DFT results

Task: estimate the PBEsol result for Cs$_2$NiTeO$_6$ (No. 164).
Answer: calculated band gap 1.31 eV

Q: What does r²SCAN+rVV10 give for La$_4$NiO$_8$ (No. 65)?
A: The volume is 13.6 Å³/atom.

Task: estimate the LDA result for rock-salt hafnium mononitride.
Answer: density of states within about 0.2 eV of the Fermi level 0.294 states/eV per atom, mean Fermi velocity 11.18 10⁵ m/s, shear modulus (Hill average) 177.9 GPa, Young's modulus (Hill average) 447.9 GPa, elastic constant C11 691.8 GPa and elastic constant C12 118.8 GPa
Experiment gives it a shear modulus of 141 GPa (isotropic average), a Young's modulus of 420 GPa (ceramic, 298 K, 5% porosity), a C11 of 679 GPa (295 K, neutron scattering) and a C12 of 119 GPa (rock salt).

Q: What does PBEsol give for RuPd$_2$NiSi$_4$ (No. 6) (+0.5% uniaxial strain along [010])?
A: The volume is 13.5 Å³/atom.

Task: estimate the r²SCAN+D3(BJ) result for C$_{23}$H$_{11}$F$_5$Se$_2$S$_2$ (No. 2).
Answer: hole mass (harmonic mean over directions) 4.527 m_e, shear modulus (Hill average) 4.42 GPa, Young's modulus (Hill average) 11.58 GPa and Poisson's ratio (Hill average) 0.310

Q: What does WC give for SrAg2GeS4 (Pmn21)?
A: The mean electron mass is 0.20 m_e.

Q: What does MACE-MPA-0 (machine-learned potential) give for Eu$_2$In$_6$Cd (No. 164) (remark: without LO-TO splitting)?
A: The top optical phonon is 143 cm-1.

Task: estimate the vdW-DF2 result for HfWSi$_2$C$_4$ (No. 156) (P3m1 order with 40% unlike pairs).
Answer: density of states within about 0.4 eV of the Fermi level 0.340 states/eV per atom

Task: estimate the AM05 result for Pd$_2$AuCuSn$_4$ (No. 164) (on the lattice of Co2AuCuSn4).
Answer: density of states within about 0.2 eV of the Fermi level 0.332 states/eV per atom

Q: What does PET-MAD-S 1.6 (machine-learned potential) give for BaSiH$_6$ (No. 225) (remark: without LO-TO splitting)?
A: The top optical phonon is 2107 cm-1.

Q: What does HSE06 give for ZrSn$_3$S$_7$Te (No. 156) (+0.8% uniaxial strain along [1-100])?
A: The density of states within about 0.4 eV of the Fermi level is 0.115 states/eV per atom.

Q: What does HSE06 give for Be$_8$CoIrAl$_2$ (No. 115) (-1% uniaxial strain along [100]) (remark: doubtful: the k-points may have missed a band edge, or a crossing of bands)?
A: The calculated smallest direct gap is 0.964 eV.

Q: What does r2SCAN give for Hf4CN3 (C2/c)?
A: The density of states within about 0.4 eV of the Fermi level is 0.255 states/eV per atom.

Q: What does PET-OMat-S (machine-learned potential) give for Cr$_4$AgZnS$_8$ (No. 216)?
A: The shear modulus (Hill average) is 32.27 GPa, the Young's modulus (Hill average) is 85.59 GPa, the elastic constant C11 is 117.7 GPa, the elastic constant C12 is 64.19 GPa, the elastic constant C44 is 36.57 GPa and the Poisson's ratio (Hill average) is 0.326.

Q: What does HSE06 give for InGaAl6Sb8 (Cm)?
A: The lattice constant a is 29.82 Å, the lattice constant b is 4.382 Å, the lattice constant c is 7.587 Å, the density is 4.574 g/cm³, the mean distance to the nearest neighbour is 2.675 Å and the β of the conventional cell is 104.7 °.

Task: estimate the EAM (force field) result for Pt$_5$Ag (No. 189).
Answer: shear modulus (Hill average) 60.92 GPa, Young's modulus (Hill average) 169.3 GPa, elastic constant C11 377.6 GPa, elastic constant C12 236.3 GPa, elastic constant C13 187.3 GPa and elastic constant C33 343.8 GPa

Q: What does B1WC give for ZrSn2S4Se2 (C2/m)?
A: The calculated smallest direct gap is 1.376 eV.

Q: What does r2SCAN give for CdSbSe2I (C2/m)?
A: The calculated band gap is 1.39 eV.

Q: What does r2SCAN give for Co$_5$Mo$_3$ (No. 123) (remark: not the ground state)?
A: The spin polarisation near the Fermi level is -18.76 %, the shear modulus (Hill average) is 58.87 GPa, the Young's modulus (Hill average) is 162.1 GPa, the elastic constant C11 is 264.3 GPa, the elastic constant C12 is 257.6 GPa and the elastic constant C13 is 178.3 GPa.

Q: What does HSE03 give for RuTi$_2$O$_6$ (No. 149)?
A: The net moment is 0.22 μB/atom.

Task: estimate the r²SCAN+rVV10 result for TiCo$_4$Pt (No. 216) (-1% biaxial strain in the (111) plane) (remark: doubtful).
Answer: calculated band gap 0.00 eV

Task: estimate the EAM (force field) result for Fe2PtCu8 (C2/m).
Answer: shear modulus (Hill average) 47.38 GPa, Young's modulus (Hill average) 123.8 GPa, Poisson's ratio (Hill average) 0.307, longitudinal speed of sound in a polycrystal 4.036 km/s, transverse speed of sound in a polycrystal 2.131 km/s and elastic Debye temperature 311.6 K

Q: What does TPSS give for divanadium carbide (No. 164) (on the lattice of Ta2C)?
A: The density of states within about 0.2 eV of the Fermi level is 1.179 states/eV per atom and the mean Fermi velocity is 1.435 10⁵ m/s.

Q: What does r2SCAN give for MgTiRh$_4$Zn$_2$ (No. 119)?
A: The density is 9.213 g/cm³, the mean distance to the nearest neighbour is 2.602 Å, the lattice constant a is 6.056 Å and the lattice constant c is 12.08 Å.